{"formula": "LiMnGa4", "sg": "No. 131", "xc": "r2SCAN", "ΔEf [eV atom⁻¹]": -0.17}
{"formula": "NiTa2S5", "sg": "Cmcm", "xc": "HSE06", "calculated Eg^dir [eV]": 0.43, "measured": "band gap = 0.3 eV (single crystal, 15 K, electronic Raman scattering)"}
{"formula": "FeTi2VO7", "sg": "No. 9", "xc": "r2SCAN+U", "largest atom-resolved magnetic moment [μ_B]": 3.84, "μ0M [T]": 0.00, "ferromagnetic stabilization energy relative to the lowest competing magnetic order [meV per magnetic atom]": -80}
{"formula": "TiCoBe2", "sg": "No. 216", "xc": "r2SCAN", "largest atom-resolved magnetic moment [μ_B]": 1.14, "μ0M [T]": 0.00, "spin polarization ratio at the Fermi energy (absolute value) [%]": 0.0, "ferromagnetic stabilization energy relative to the lowest competing magnetic order [meV per magnetic atom]": -30}
{"formula": "SrBiCo2O6", "sg": "No. 1", "xc": "r2SCAN", "total magnetic moment per atom [μB/atom]": 0.50}
{"formula": "TlFeBr3", "sg": "No. 62", "xc": "r2SCAN+U+rVV10", "largest altermagnetic band splitting [eV]": 0.09, "mean altermagnetic spin-splitting energy ⟨ΔE⟩ [eV]": 0.006, "E(lowest non-altermagnetic order) − E(lowest altermagnetic order) [meV per magnetic atom]": 0.2}
{"formula": "BaSrHg2O4", "sg": "No. 166", "xc": "the Bethe-Salpeter equation (on r2SCAN's bands)", "Eb^BSE (lowest singlet exciton) [eV]": 0.981, "singlet–triplet energy gap ΔEST [meV]": 385.2}
{"formula": "yttrium antimonide", "sg": "No. 166", "xc": "r2SCAN+rVV10", "theoretical density [g cm⁻³]": 5.80, "E_hull (compound itself excluded from the hull) [meV atom⁻¹]": 55, "cohesive energy per atom [eV atom⁻¹]": 4.92, "density of states at the Fermi level [per eV per atom]": 0.12, "measured": "YSb (Fm-3m): density = 5.97 g/cm³ (298 K), cohesive energy = 911 kJ/mol (heats of formation)"}